DFT results

| formula | space group | system | method | remark | result | observed |
|---|---|---|---|---|---|---|
| Al₅Ru₆P | Immm, no. 71 | - | optB88-vdW | - | D(E) averaged from about 0.4 eV below to about 0.4 eV above EF 0.577 states/eV per atom | - |
| AlTeS | P2₁/c, no. 14 | fixed InTeS cell | DFT-r2SCAN | - | D(E) averaged from about 0.4 eV below to about 0.4 eV above EF 0.186 states/eV per atom | - |
| MgNi2O3 | C2/c | - | optPBE-vdW | not the ground state | D(E) averaged from about 0.4 eV below to about 0.4 eV above EF 0.290 states/eV per atom; electron spin polarization in an energy window around EF -11.30 %; largest local magnetic moment (spin contribution) 1.551 Bohr magnetons | - |
| MnCu₂SbS₄ | Fmm2, no. 42 | spin-parallel state | DFT-PBEsol | - | D(E) averaged from about 0.4 eV below to about 0.4 eV above EF 0.333 states/eV per atom; electron spin polarization in an energy window around EF 54.93 %; largest local magnetic moment (spin contribution) 3.662 Bohr magnetons | - |
| PtNi | P2/m, no. 10 | uniaxial [001] strain of +3%, laterally clamped | DFT-r2SCAN | - | D(E) averaged from about 0.4 eV below to about 0.4 eV above EF 0.942 states/eV per atom; electron spin polarization in an energy window around EF -52.33 %; largest local magnetic moment (spin contribution) 0.965 Bohr magnetons | unstrained Ni0.5Pt0.5 (alloy, Fm-3m): ordered moment 0.28 μB (for Ni, magnetic diffuse neutron scattering) |
| Zr4SSe6Te | Cm | - | rev-vdW-DF2 | - | D(E) averaged from about 0.4 eV below to about 0.4 eV above EF 0.404 states/eV per atom | - |
| Al₉NiRu₂Nb₄ | P4mm, no. 99 | - | DFT-PBEsol | - | D(E) averaged from about 0.4 eV below to about 0.4 eV above EF 0.681 states/eV per atom; polycrystalline shear modulus in the Voigt-Reuss-Hill approximation 64.85 GPa; E_Hill 170.9 GPa; stiffness matrix element C11 225.2 GPa; stiffness matrix element C12 115.7 GPa; stiffness matrix element C13 130.7 GPa | - |
| cubic Al₃Pu | - | +1.5% equibiaxial strain in (001) | WC | - | D(E) averaged from about 0.4 eV below to about 0.4 eV above EF 1.085 states/eV per atom; largest local magnetic moment (spin contribution) 4.955 Bohr magnetons | - |
| NbZrC₂ | P3̄m1, no. 164 | - | r²SCAN+SOC | - | D(E) averaged from about 0.4 eV below to about 0.4 eV above EF 0.265 states/eV per atom | - |
| AuPt₄Mn₅ | P4/mmm, no. 123 | (100)-layered antiferromagnetic order | DFT-r2SCAN | - | D(E) averaged from about 0.4 eV below to about 0.4 eV above EF 0.301 states/eV per atom; largest local magnetic moment (spin contribution) 4.149 Bohr magnetons; energy relative to the FM-initialized state -126.7 meV per Mn atom | - |
| Au₃LaO₄ | Pm3̄n, no. 223 | - | vdW-DF | - | D(E) averaged from about 0.4 eV below to about 0.4 eV above EF 0.330 states/eV per atom | - |
| Pd₅S₅O₃ | Cm, no. 8 | fixed Ni₅S₅O₃ cell | MS1 | - | D(E) averaged from about 0.4 eV below to about 0.4 eV above EF 0.350 states/eV per atom | - |
| GeIrSi | Pnma, no. 62 | - | WC | - | D(E) averaged from about 0.4 eV below to about 0.4 eV above EF 0.356 states/eV per atom | - |
| Sn₂AgAuCo | P3m1, no. 156 | spin-restricted | SOGGA | - | D(E) averaged from about 0.4 eV below to about 0.4 eV above EF 0.443 states/eV per atom; energy relative to the ferromagnetically initialized state 0.01 meV per Co atom | - |
| Pt2NiPdS8 | P-1 | - | DFT-HSE06 | - | D(E) averaged from about 0.4 eV below to about 0.4 eV above EF 0.111 states/eV per atom | - |
| Sn₆Cu₃Ag₂Pd | P3m1, no. 156 | uniaxial [0001] strain of +2%, laterally clamped | vdW-DF-cx | - | D(E) averaged from about 0.4 eV below to about 0.4 eV above EF 0.372 states/eV per atom | - |
| 4H(b)-TaSe₂ | - | - | DFT (LDA) | - | D(E) averaged from about 0.4 eV below to about 0.4 eV above EF 0.564 states/eV per atom | - |
| Al₂Ga₅N₅Sb₂ | R3m, no. 160 | - | DFT-PBEsol | - | D(E) averaged from about 0.4 eV below to about 0.4 eV above EF 0.129 states/eV per atom | - |
| SnNb₂Ca₂Ge | Cmcm, no. 63 | uniaxial strain ε = +1% along [010] | DFT-HSE06 | - | D(E) averaged from about 0.4 eV below to about 0.4 eV above EF 0.519 states/eV per atom; energy relative to the unstrained structure 0.573 meV atom⁻¹; uniaxial stress (+ tensile, − compressive) 0.780 GPa | - |
| ScCdMgN | P2/m, no. 10 | - | GAM | - | D(E) averaged from about 0.4 eV below to about 0.4 eV above EF 0.875 states/eV per atom | - |
| CuGe4 | P3121 | - | BEEF-vdW | - | D(E) averaged from about 0.4 eV below to about 0.4 eV above EF 0.428 states/eV per atom | - |
| Co₃Y | R3̄m, no. 166 | - | SCAN | - | D(E) averaged from about 0.4 eV below to about 0.4 eV above EF 0.817 states/eV per atom; electron spin polarization in an energy window around EF -52.02 %; largest local magnetic moment (spin contribution) 1.762 Bohr magnetons | ordered moment 0.65 μB (for Co, 50 K, neutron powder diffraction) |
| GaFe | Pm3̄m, no. 221 | - | rev-vdW-DF2 | - | D(E) averaged from about 0.4 eV below to about 0.4 eV above EF 1.144 states/eV per atom; electron spin polarization in an energy window around EF -56.46 %; largest local magnetic moment (spin contribution) 0.675 Bohr magnetons | - |
| TiPtSe4 | P-3m1 | - | GFN1-xTB (tight binding) | doubtful: it relaxed to a cell whose proportions differ from the given one's by over 8% | D(E) averaged from about 0.4 eV below to about 0.4 eV above EF 1.294 states/eV per atom | - |